First-principles data

Crystal; Symmetry; Case; Theory; Remark; Result; experimental value
trigonal Ti6AlPb; P-3m1, #164; -; HSE06; -; calculated VBM–CBM gap 0.0 eV; -
(11-20) trigonal PtAu2 surface; P-3m1, #164; 7.1-Å-thick slab; GAM; -; E_vac − E_F 4.8 eV; -
ZrMoN2; P31m; (10-10) surface, 10.6 Å film; HISS; -; calculated minimum vertical band gap 0.221 eV; -
Rb2CuF5; P4/mmm; neutral F vacancy (5-fold site), 32-atom cell; HSE06; -; "calculated highest occupied to lowest unoccupied eigenvalue gap 1.792 eV; net spin magnetization integrated over the cell 1 μB; largest local spin magnetic moment μ_spin 1.183 μB"; -
1T-platinum disulfide; P-3m1, #164; -; HSE06; -; "calculated largest eigenvalue gap in the neighborhood of the Fermi level 1.360 eV; calculated highest occupied to lowest unoccupied eigenvalue gap 1.360 eV"; band gap = 0.95 eV
rhombohedral silver indium selenide; R-3m, #166; Al_In, 1 out of 7; r2SCAN; -; "lattice parameter a 3.932 Å; cell length c 19.93 Å; average distance from the dopant site to its 6 nearest neighbors 2.617 Å; relative change in mean atomic volume -1.458 %"; -
V2O5; Fdd2; N substituting for O (site 1 of 3), 3.33% N; PBEsol; -; "net spin magnetization integrated over the cell 1 μB; largest local spin magnetic moment μ_spin 0.537 μB"; -
Mn2Rh3Ge; Cmmm; (010) surface, 6.4 Å film; HSE06; -; calculated VBM–CBM gap 0.0 eV; -
BiO2; P-1; Re substituting for Bi (6-fold site), 1 in 12; rMS-RPBEl; -; "calculated largest eigenvalue gap in the neighborhood of the Fermi level 0.525 eV; calculated highest occupied to lowest unoccupied eigenvalue gap 0.408 eV"; undoped BiO2 (C2/c): optical gap = 2.0 eV (at an unstated temperature)
tetragonal Rb5Hg19; I4/m, #87; neutral Hg_i, 24-atom simulation cell; r2SCAN; -; N(E) within ~0.4 eV of E_F 0.369 states/eV per atom; -
tetragonal Pt9Zn2Sn; P4/mmm, #123; neutral V_Pt (site 4 of 4), pure-element reservoirs, 24-atom supercell; r2SCAN; -; formation energy E_f 0.9 eV; -
Sc4SiTe3; I4/mmm; P substituting for Te (site 1 of 2), 1 in 15; PBEsol; -; N(E) within ~0.4 eV of E_F 0.426 states/eV per atom; -
RhNiCu2Al4; Amm2; neutral Al vacancy (site 2 of 2), 32-atom cell; HSE06; -; N(E) within ~0.4 eV of E_F 0.256 states/eV per atom; -
trigonal CaPtSn; P31m, #157; neutral V_Pt (next to 6 Ca and 3 Sn), pure-element reservoirs, 27-atom supercell; r2SCAN; -; formation energy E_f 1.8 eV; -
inverse Heusler Mn2CoGe; F-43m; Mg substituting for Mn (next to 4 Ge and 4 Mn), 1 in 16; r2SCAN; doubtful: the run may have ended in a false, metastable or unconverged electronic or spin state; "N(E) within ~0.4 eV of E_F 0.509 states/eV per atom; electron spin polarization in an energy window around E_F -26.80 %; net spin magnetization integrated over the cell 66.47 μB; largest local spin magnetic moment μ_spin 3.806 μB"; -
tetragonal AgZn2InTe4; I-42m, #121; Pb_In, 1 out of 4; PBEsol; -; substitutional energy 1.0 eV; -
trigonal mercury(II) oxide; P3_221, #154; Fe_Hg, 1 out of 12; HSE06; doubtful: the moment doesn't fit the electron count, so bands are partly filled on this k-mesh; "calculated largest eigenvalue gap in the neighborhood of the Fermi level 1.365 eV; calculated highest occupied to lowest unoccupied eigenvalue gap 0.000 eV; net spin magnetization integrated over the cell 4.5 μB; largest local spin magnetic moment μ_spin 3.933 μB"; undoped HgO (Pnma): band gap = 1.9 eV (powder)
trigonal KNaO; P3m1, #156; -; HSE06; -; calculated VBM–CBM gap 2.6 eV; -
(110) tetragonal Hf2Pt2AlSb surface; I-42d, #122; 6.6-Å-thick slab; HISS+SOC; -; E_vac − E_F 4.2 eV; -
(100) tetragonal MgAg2SiTe4 surface; I-42m, #121; 9.4-Å-thick slab; TASK; doubtful: the cells may differ in a second way, such as a distortion that only some of them made, so their differences needn't come from the stated change; electron affinity 4.0 eV; -
(110) tetragonal Mg3Pd2In surface; P4/mmm, #123; 6.6-Å-thick slab; vdW-DF3-opt1; doubtful: it includes the strain energy of another functional's geometry; surface energy γ 1.1 J/m²; -
In2Ga6AsSe7; P1; far pair; PET-OMat-S+D3(BJ) (machine-learned potential); -; E(pair) − E(isolated defects) 0.199 eV; -
monoclinic MoTlOI4; C2, #5; sheet, 3L; HISS; not the ground state; calculated VBM–CBM gap 1.4 eV; -
monoclinic CsV5Se8; C2/m, #12; I_Se (site 4 of 4), 1 out of 24; PBEsol; doubtful; "N(E) within ~0.4 eV of E_F 0.638 states/eV per atom; electron spin polarization in an energy window around E_F 41.83 %; net spin magnetization integrated over the cell 12.99 μB; largest local spin magnetic moment μ_spin 1.786 μB"; -